Computed values

Calculations on a zirconium atom occupying a niobium lattice site (Zr_Nb) (site 3 of 3) in NbSiC2 [P3m1] (1/9 substitution) with PBEsol yield a density of states within about 0.4 eV of the Fermi level of 0.351 states/eV per atom.

With r2SCAN, we obtain for the (1 1 0) face of cubic boron monoarsenide (slab thickness = 15.3 Å) an ionization potential of 5.27 eV.

With PBE, we obtain for a cobalt atom occupying an osmium lattice site (Co_Os) in B20 osmium monosilicide (12.5% Co doping) a lattice constant a of 4.754 Å, a mean distance from the doped site to its 4 nearest neighbours of 2.374 Å and a change in volume per atom of -2.417 %.

In the lab, TlBiS2 (R-3m) shows a volume of 26.59 Å³/atom (295 K, diffraction). With PBEsol, we obtain for TlBiS2 [R-3m] a volume of 26.0 Å³ per atom.

Measurements on NbC (Fm-3m) find a = 4.47 Å (fcc, 298 K). Calculations on rock-salt NbC [Fm-3m] with r2SCAN yield a lattice constant a of 4.481 Å.

In experiments on TiO2 (rutile, P42/mnm), the electron affinity is 3.9 eV (approximate). Calculations on the (10-11) surface of TiO2 [P3121] (3.9 Å film) with PBE yield an electron affinity of 4.78 eV.

With PBE, we obtain for the (10-10) surface of HgS [P63mc] (3.7 Å film) an electron affinity of 4.91 eV.

Calculations on the (0 0 1) face of rutile ruthenia (slab thickness = 7.7 Å) with PBE yield a density of states within about 0.2 eV of the Fermi level of 0.516 states/eV per atom.

Calculations on the (11-20) face of ferroelectric lithium metaniobate [R3c] (slab thickness = 5.1 Å) with vdW-DF-cx yield an ionization potential of 6.25 eV.

Calculations on the (010) surface of NiCuAl2 [Cm] (4.4 Å film) with BLYP (remark: doubtful: it includes the strain energy of another functional's geometry) yield a surface energy of 1.28 J/m².

With PBE, we obtain for a silicon atom occupying an indium lattice site (Si_In) in defect stannite zinc indium selenide [I-42m] (25% Si doping) a lattice constant a of 5.905 Å, a lattice constant c of 11.15 Å, a mean distance from the doped site to its 4 nearest neighbours of 2.330 Å and a change in volume per atom of -1.896 %.

With PBE+D4, we obtain for a gallium atom occupying a lithium lattice site (Ga_Li) in Ag2Li [P-3m1] (1/9 substitution) a density of states within about 0.4 eV of the Fermi level of 0.271 states/eV per atom.